TPSS predicts that MnCrB₂ (Amm2) (remark: doubtful: it includes the strain energy of another functional's geometry) has a formation energy of -0.51 eV per atom.
PBEsol+D3 gives ordered ZnSn₀.₇₅Ge₀.₂₅N₂ (P1) a volume of 12.9 Å³ per atom.
optB88-vdW predicts that TiPtSSe₃ (P3m1) has a calculated band gap of 0.00 eV.
DFT (PBEsol) predicts that Mn₂YBiO₆ (R3) has a formation energy of -2.06 eV per atom.
r2SCAN meta-GGA predicts that Zr₃GeO₈ (Pmmm) has a lattice constant a of 3.171 Å, a lattice constant b of 6.709 Å, a lattice constant c of 6.803 Å, a density of 5.442 g/cm³, a mean distance to the nearest neighbour of 2.021 Å and a mean distance from Zr to its 6 nearest neighbours of 2.087 Å.
PBE0 predicts that RbGaH₄ (F4̄3m) has a calculated smallest direct gap of 6.834 eV.
r2SCAN meta-GGA predicts that ordered RbLiCdSe₁.₅S₀.₅ (C2) has a formation energy of -1.23 eV per atom.
PET-OMat-S (machine-learned potential) predicts that ordered GeS₀.₄Se₀.₄Te₀.₂ (R3m) has an elastic constant C44 of 27.13 GPa, a Poisson's ratio (Hill average) of 0.259, a longitudinal speed of sound in a polycrystal of 3.527 km/s, a transverse speed of sound in a polycrystal of 2.010 km/s and an elastic Debye temperature of 231.7 K.
DFT (PBEsol) gives BeZn₂Te₃ (Imm2) a calculated band gap of 1.88 eV.
rev-vdW-DF2 predicts that Ag₂HgSiSTe₃ (Cm) has an elastic Debye temperature of 140.8 K.
HSE06 hybrid DFT gives Ca2InSbO6 (C2/m) (+1.6% biaxial strain in the (100) plane) a calculated band gap of 3.73 eV. Experimentally, unstrained Ca2InSbO6 (P21/c) has a band gap of 4.5 eV (powder, diffuse reflectance).
r2SCAN meta-GGA gives ordered Ge₀.₂₅Si₀.₇₅ (P3m1) (at 4 GPa) a calculated band gap of 0.52 eV.
HSE06 hybrid DFT predicts that Ca₄AuCu (I422) ((001) in-plane biaxial strain of +2%, no out-of-plane cell relaxation) has a calculated band gap of 0.00 eV.
HSE06 hybrid DFT predicts that Cu2Co2PtNi (P4/mmm) has a density of states within about 0.2 eV of the Fermi level of 0.351 states/eV per atom, a spin polarisation near the Fermi level of -32.36 % and a largest spin moment on one atom of 2.348 μB.
HSE06 hybrid DFT gives CaNiAgSi2 (I-4m2) a calculated band gap of 0.00 eV.
PET-OMat-S (machine-learned potential) predicts that Ta₂O₅ (Cmmm) (+5.4% shear deformation between [100] and [010]) has an energy relative to the unstrained cell of 1.999 meV/atom and a shear stress of 0.843 GPa.
HSE06 hybrid DFT gives HgGa₂Se₂Te₂ (C2) (remark: without LO-TO splitting) a highest zone-center phonon of 241 cm⁻¹.
HSE06 hybrid DFT predicts that LaWN₃ (Pmc2₁) has a calculated band gap of 1.21 eV. Experiment gives LaWN3 (R3c) a band gap of 1.2 eV (powder).
PET-OMat-S (machine-learned potential) predicts that CoNiAs (P6̄2m) has a formation energy of -0.16 eV per atom.
HSE06 hybrid DFT gives Co2AlSi (Fm-3m) a density of states within about 0.2 eV of the Fermi level of 0.194 states/eV per atom, a spin polarisation near the Fermi level of 27.44 %, a shear modulus (Hill average) of 113.5 GPa, a Young's modulus (Hill average) of 289.2 GPa, an elastic constant C11 of 344.3 GPa and an elastic constant C12 of 147.7 GPa.
evGW0@r²SCAN gives SrAlInSnO₆ (R3) a calculated band gap of 4.21 eV.
WC gives Cr₂IrRh (P4/mmm) a calculated band gap of 0.00 eV.
vdW-DF-cx gives AgPtCuAl (Pmmm) a density of states within about 0.4 eV of the Fermi level of 0.352 states/eV per atom.
MACE-MPA-0 (machine-learned potential) gives In3GaP2Sb2 (C2) (+3% biaxial strain in the (100) plane) a lowest optical phonon at the zone centre (negative if imaginary) of 54.59 cm⁻¹.